Computed values

According to r2SCAN+rVV10, spinel ZnCr2S4 (Fd-3m) has an energy required to separate the solid into free neutral atoms of 4.15 eV/atom.
When LiNbO3 (R3c) is measured, the volume is 10.62 Å³/atom (293 K, diffraction). According to HSE06+D3, ferroelectric LiNbO3 (R3c) has a cell volume per atom of 10.2 Å3/atom.
Experiment gives BiOBr (P4/nmm) a smallest direct gap of 3.0 eV (293 K, optical absorption). At the G₀W₀@PBE level, tetragonal BiOBr (P4/nmm) (on the r2SCAN+rVV10 structure) shows a calculated smallest valence-to-conduction band separation at the same k-point of 3.73 eV.
Experimentally, AlN (F-43m) has a band gap of 5.34 eV (zincblende). At the DFT-HSE06 level, zinc blende AlN shows a calculated E<sub>g</sub> of 4.55 eV.